Computed values

Formula, Symmetry, Case, Method, Result, experimental value
rhombohedral Bi2Te3, R-3m, -, HISS, computed band gap 0.98 eV, band gap 0.17 eV (rhombohedral tetradymite)
Ti2NbMg, "P4/mmm, #123", -, r2SCAN+D3(BJ)-ATM, density of states within about 0.2 eV of the Fermi level 1.222 states/eV per atom; mean Fermi velocity 2.705 10⁵ m/s, -
ZrAuAl2, "P4/mmm, #123", -, DFT-r2SCAN, resistivity from phonons at 300 K (in the basal plane) 16.25 μΩ cm; resistivity from phonons at 300 K (along c) 14.13 μΩ cm; electron-phonon coupling constant λ 0.351; electrons' mean free path at 300 K 9.429 nm, -
In4As3Sb, "R3m, #160", -, DFT-r2SCAN, lattice constant a 4.399 Å; lattice constant c 43.16 Å; density 5.549 g/cm³; mean distance to the nearest neighbour 2.665 Å, -
TiNbVW, F-43m, "+1.5% biaxial strain in the (001) plane, other dimensions held", PBEsol+SOC, density of states within about 0.2 eV of the Fermi level 1.748 states/eV per atom; mean Fermi velocity 3.603 10⁵ m/s, -
CaAg2GaS4, "I-42m, #121", in the SrAg2GaS4 lattice, DFT-r2SCAN, density of states within about 0.2 eV of the Fermi level 0.337 states/eV per atom, -
Ca2MgS3, P-3m1, -, GW (G0W0@LDA), computed band gap 4.35 eV, -
Hg2Mg4SeTe5, "P3m1, #156", [11-20] axis strained uniaxially by -0.8%, DFT-PBEsol, lowest optical phonon at the zone centre (negative if imaginary) 15.02 cm⁻¹, -
NaBTiO4, "I-4, #82", -, DFT-HSE06, electron effective mass 3.25 electron masses, -
wurtzite ZnO, P63mc, -2.4% biaxial strain in the (10-10) plane, DD-r2SCANH, computed smallest direct gap 3.355 eV, unstrained ZnO (P63mc): band gap 3.4 eV
Fr2CuAgTiS4, "C222, #21", [010] axis strained uniaxially by -1%, DFT-HSE06, computed band gap 2.58 eV, -
ScAgSn, "F-43m, #216", -, DFT-HSE06, volume 22.7 Å³ per atom, "ScAgSn (P-62m): volume 20.94 Å³/atom (293 K, diffraction)"